Computed values

## NiScSi (space group Pnma)
r2SCAN results
K0: 142 GPa

## InTi2C (space group P63/mmc)
r2SCAN results
K0: 138 GPa
experiment: bulk modulus = 148 GPa (211 MAX phase, hexagonal, powder, 300 K, high-pressure synchrotron XRD in DAC)

## Sn3InAu2 (space group Pn-3m)
r2SCAN results
K0: 74 GPa

## diuranium pentoxide (U2O5) (space group Cmcm)
r2SCAN+U results
K0: 180 GPa

## HfIn2Cl6 (space group P21/c)
r2SCAN+rVV10 results
K0: 18 GPa

## WNi2Ir4Ga (space group P4/mmm)
r2SCAN results
K0: 294 GPa

## NdRe2B2 (space group Fddd)
PBE results
K0: 188 GPa

## LiTcPt2 (space group P-6m2)
r2SCAN results
K0: 161 GPa

## hexagonal CrH (space group P63/mmc)
PBE results
K0: 249 GPa
experiment: bulk modulus = 248 GPa (298 K, DAC XRD compression)

## TaCo3 (space group P63/mmc)
r2SCAN results
K0: 253 GPa

## PaSiO4 (space group I41/amd)
r2SCAN results
K0: 186 GPa

## Tl4Sb2Te5 (space group R-3m)
r2SCAN+rVV10 results
K0: 29 GPa